{"formula": "tetragonal NiPd2Si6", "sg": "I4/mmm", "case": "at the lattice parameters of Co2NiSi6", "xc": "PET-OMat-S (machine-learned potential)", "remark": "without LO-TO splitting", "ω_max(Γ) [1/cm]": 487}
{"formula": "alpha-PbO2-type SnO2", "sg": "Pbcn", "xc": "LDA", "remark": "without LO-TO splitting", "ω_max(Γ) [1/cm]": 735, "measured": "SnO2 (rutile (cassiterite), P42/mnm): highest zone-centre phonon 773 cm⁻¹ (Raman)"}
{"formula": "NbV", "sg": "Pm-3m", "xc": "rSCAN", "remark": "doubtful; without LO-TO splitting", "ω_max(Γ) [1/cm]": 250}
{"formula": "cubic MnPPt", "sg": "F-43m", "xc": "GGA-PBEsol", "remark": "without LO-TO splitting", "ω_max(Γ) [1/cm]": 229}